Computed values

1. Ir2ZrIn (space group I4/mmm): r²SCAN mean linear thermal expansion at 300 K in the full quasi-harmonic approximation by r2SCAN 8.5 10⁻⁶/K, share of the positive part of the expansion at 300 K that modes with a negative Grüneisen parameter cancel, by r2SCAN 0.00 %
2. La₂MnSb₄ (space group P4̄m2): r2SCAN+rVV10 volume 29.1 Å³/atom
3. Y₆RhAg₅ (space group Cmmm), (010) facet: r²SCAN work function 3.32 eV
4. WSb₃C₈N₈H₂₀F₂₄ (space group P1): r2SCAN+rVV10 density 3.04 g/cm³, energy above competing phases 143 meV/atom, cohesive energy 4.18 eV/atom
5. La₃Al₅O₁₂ garnet, gap: HSE06, wavelength: 589, thickness: 500: r2SCAN with independent particles and HSE06's gap, at 589 nm refractive index at 589 nm, if that lies below the direct gap 1.86, birefringence at 589 nm, if that lies below the direct gap 0.000
6. Bi₂O₂S (space group Pnnm), oxygen-site chlorine: the study of a defect (r2SCAN, against HSE06's band edges) defect's formation energy in mid-gap, under the growth that favours it 1.41 eV
7. CsTlF₄ (space group Pbcm), (010) facet: r²SCAN (remark: perhaps lowered by a distortion) surface energy 0.34 J/m2
8. PuNi₂Ga (space group Pmma), (001) facet: r2SCAN+rVV10 work function 3.55 eV
9. double perovskite Ba₂ZnMoO₆: HSE06 net magnetic moment 0.00 μB/atom
10. Dy₂CuGe₂O₈ (space group Cm): r²SCAN density 7.14 g/cm³, energy above competing phases 7 meV/atom
11. AgBi₆S₉ (space group C2/m): r2SCAN+rVV10 volume 25.1 Å³/atom; vs measured: volume 25.48 Å³/atom (diffraction)
12. CsGdMgS₃ (space group Cmcm): r²SCAN volume 29.2 Å³/atom
13. Mg₇CrMo₁₆O₃₂ (space group I222): r2SCAN+U (remark: the magnetic order is undecided) largest atomic moment 3.09 μB, magnetisation 0.00 T, lead of parallel spins over the best other order -201 meV per magnetic atom
14. Hf₄ZnN₂ (space group Cmcm): r²SCAN density 12.88 g/cm³, energy above competing phases 10 meV/atom, cohesive energy 6.45 eV/atom, states at Fermi level 0.26 per eV per atom
15. Ag₂HgGeTe₃S (space group Cm), silver-site platinum: the study of a defect (r2SCAN+rVV10, along one configuration coordinate) width of the defect's emission band at half its height, at 300 K 0.21 eV, defect's Huang-Rhys factor 9.5
16. Li2ZnSiO4 (space group Pc): HSE06 calculated band gap 5.90 eV
17. HfTeO₅ (space group Cc): r2SCAN+rVV10 net magnetic moment 0.00 μB/atom
18. ZrTaN₃ (space group Pnma), nitrogen-site oxygen: a hydrogen-like model (on r2SCAN's band mass) (remark: a hydrogen-like estimate) defect's donor level, below the conduction-band bottom 0.03 eV, defect's deepest level, from the nearer band edge 0.03 eV
19. cubic Dy₂O₃: r²SCAN volume 14.9 Å³/atom; vs measured: volume 15.01 Å³/atom (diffraction)
20. ZnSnSbAs (space group Cc), Bi on Zn's site: a hydrogen-like model (on r2SCAN+rVV10's band mass) (remark: a hydrogen-like estimate) defect's donor level by HSE06, below the conduction-band bottom 0.00 eV, defect's deepest level by HSE06, from the nearer band edge 0.00 eV
21. Fe₃Al₂Si₄ (space group Cmcm): r²SCAN formation energy -0.25 eV/atom
22. PbHfS₃ (space group Pnma): HSE06 with spin-orbit coupling where it matters, at 300 K density-of-states mass of the holes in HSE06 1.25 mₑ
23. NaSr₂Ta₃O₉ (space group P3̄m1), (011̄2) facet: r²SCAN work function 2.54 eV
24. Sr₂ZnReO₆ (space group I4/m), neutral vacant oxygen site: r²SCAN change of the net moment by a vacancy 2 μB